compound	space group	theory	volume per atom [Å3/atom]	experiment
BaHg12Cd11O24	C2/m	DFT (r2SCAN)	16.6	-
Hf4PdC3	R-3m	hybrid DFT (HSE06)	14.2	-
ErTi2Fe9	R-3m	DFT (r2SCAN)	13.8	-
Th2S3-type Ti2O3	Pnma	DFT (r2SCAN)	9.0	Ti2O3 (R-3c): volume 10.53 Å³/atom (diffraction)
Pt8Ag	P-31m	DFT (r2SCAN)	15.4	-
GeW17Se36	P-6m2	r²SCAN+rVV10	20.9	-
Pd3Cu	I4/mmm	OFR2	13.9	-
MgBe15Se8S8	Fmm2	r²SCANh	16.2	-
TlBaAg2Te4	I4mm	DFT (r2SCAN)	31.3	-
Zr4CdC3	P63/mmc	DFT (r2SCAN)	15.8	-
ThPb3	Pm-3m	DFT (r2SCAN)	29.3	volume 28.68 Å³/atom (diffraction)
Pt2Mo-type VNi2	Immm	r²SCAN+rVV10	11.0	volume 11.57 Å³/atom (diffraction)